## ordered CdSe0.5S0.5 in I-42d, #122
r²SCAN results
volume: 27 Å³/atom

## monoclinic MoO6Y2
r2SCAN+U results
volume: 13 Å³/atom
lab value: volume 12.70 Å³/atom (diffraction)

## Ba4CaMn2MoO12 in R3m
r2SCAN+U results
volume: 14 Å³/atom

## O4SnTi in P-421m, #113
HSE06 results
volume: 11 Å³/atom

## Cr2O11Sb2 in R-3m, #166
r2SCAN+U results
volume: 15 Å³/atom

## AuNaPd2Si2 in Imma, #74
r²SCAN results
volume: 17 Å³/atom

## V3B2 in P4/mbm
r²SCAN results
volume: 10 Å³/atom
lab value: volume 10.02 Å³/atom (diffraction)

## CrLi2MnO4 in C2/c, #15
r²SCAN results
volume: 9 Å³/atom

## cubic HfO7V2 in Pa-3, #205
r2SCAN+U results
volume: 17 Å³/atom
lab value: volume 16.77 Å³/atom (diffraction)

## C54 Si2Ti
r²SCAN results
volume: 14 Å³/atom
lab value: volume 14.14 Å³/atom (diffraction)

## delta-NbNi3
r²SCAN results
volume: 12 Å³/atom
lab value: volume 12.32 Å³/atom (diffraction)

## Zr5GaSb3 in P63/mcm
r²SCAN results
volume: 21 Å³/atom

## Ag3ClSe4 in R3m, #160
r²SCAN results
volume: 27 Å³/atom

## CoLa3Zn in C2/m, #12
r2SCAN+rVV10 results
volume: 26 Å³/atom

## CaLa3Si8 in P-4m2, #115
r²SCAN results
volume: 22 Å³/atom

## S in Pnnm
HSE06+D3 results
volume: 25 Å³/atom
lab value: volume 26.05 Å³/atom (diffraction)